DFT results

Q: What does MS-PBEl give for YTeH [P-6m2] (-3.6% uniaxial strain along [0001])?
A: The cell volume per atom is 19.3 Å³/atom.

Q: What does PET-OMAD-S (machine-learned potential) give for AuBiCsNa [Ama2]?
A: The cell volume per atom is 37.0 Å³/atom.

Q: What does HSE12 give for CaCs2STe [Ima2]?
A: The calculated VBM–CBM gap is 3.24 eV.

Task: estimate the r²SCAN result for InGa3Al3Sb7 [R3m] (remark: doubtful: the gap is so narrow that the bands may be inverted).
Answer: direction-averaged hole mass m_h (harmonic mean) 0.120 mₑ

Task: estimate the GGA-PBEsol result for Cd2MgO3SZn [Pm] (-0.8% uniaxial strain along [010]).
Answer: cell volume per atom 15.6 Å³/atom

Q: What does HSE give for F2Mn2OSr2Te2 [I4/mmm] (-1% uniaxial strain along [110])?
A: The cell volume per atom is 20.4 Å³/atom.

Q: What does SCAN give for diplatinum silicide [I4/mmm]?
A: The cell volume per atom is 14.9 Å³/atom.
In experiments on it, the volume is 15.49 Å³/atom (diffraction).

Q: What does r²SCAN give for CuAgGeS2Te [Cm] (+3% biaxial strain in the (010) plane)?
A: The a-axis length is 13.38 Å, the b-axis length is 3.930 Å, the c is 6.013 Å, the crystal density is 5.065 g/cm³, the mean distance to the closest neighbouring atom is 2.377 Å and the min. Ge–1NN distance is 2.231 Å.

Q: What does WC give for CuSc2Si2 [P4/mbm] (on the lattice of Sc2AgSi2)?
A: The calculated VBM–CBM gap is 0.00 eV.

Task: estimate the r²SCAN result for NbPt3 [Pm-3m] (-0.5% biaxial strain in the (001) plane) (remark: without LO-TO splitting).
Answer: highest-frequency Γ mode without LO–TO splitting 167 cm^-1

Q: What does HSE give for CsFRb2Te [P4/mmm]?
A: The calculated VBM–CBM gap is 2.96 eV.

Task: estimate the HISS+SOC result for CdSnSSe [P-6m2].
Answer: calculated VBM–CBM gap 0.55 eV

Q: What does WC give for Mo2N3V4 [C2]?
A: The DOS within ~0.2 eV of E_F is 0.799 states/eV per atom.

Task: estimate the DD-r2SCANH result for Al2Be2N3P3Si2 [P1].
Answer: calculated VBM–CBM gap 1.91 eV

Task: estimate the r2SCAN+D3(BJ) result for Se6Sn2Ti [R-3].
Answer: frequency of the lowest Γ-point optical mode (negative values denote imaginary frequencies) -56.31 cm^-1

Task: estimate the LDA result for OY3 [P6322] (on the lattice of Sc3O).
Answer: DOS within ~0.2 eV of E_F 1.015 states/eV per atom

Q: What does PET-OMat-S (machine-learned potential) give for CdScSe2 [R-3m]?
A: The elastic stiffness c44 is 20.92 GPa, the Poisson's ratio from the Hill-averaged bulk and shear moduli is 0.283, the longitudinal wave velocity of the polycrystalline aggregate is 3.859 km s⁻¹, the shear sound speed (polycrystalline) is 2.121 km s⁻¹ and the Debye temperature from elastic constants is 245.7 K.

Task: estimate the GGA-PBEsol result for Cd2AsI [I-42d].
Answer: m_e* 0.07 mₑ

Task: estimate the r²SCAN result for InGa4P3Sb2 [R3m] (remark: without LO-TO splitting).
Answer: highest-frequency Γ mode without LO–TO splitting 360 cm^-1

Q: What does BLYP give for Cd3ZnSe4 [P-4m2]?
A: The cell volume per atom is 30.2 Å³/atom.

Task: estimate the HSE result for Ba4CaTe5 [I4/mmm] (+0.8% biaxial strain in the (110) plane).
Answer: frequency of the lowest Γ-point optical mode (negative values denote imaginary frequencies) 26.78 cm^-1

Q: What does r²SCAN give for Sr2CN2F2 [P-3m1] (+1% uniaxial strain along [1-100])?
A: The strain energy E_s is 0.377 meV per atom and the uniaxial tensile stress (negative in compression) is 0.717 GPa.

Task: estimate the GGA-PBEsol result for Ti2MoAlN2 [Imm2] (at 8 GPa).
Answer: cell volume per atom 11.4 Å³/atom

Task: estimate the PET-OMat-S (machine-learned potential) result for Mo3Pd [Pm-3n].
Answer: bulk modulus B_0 232 GPa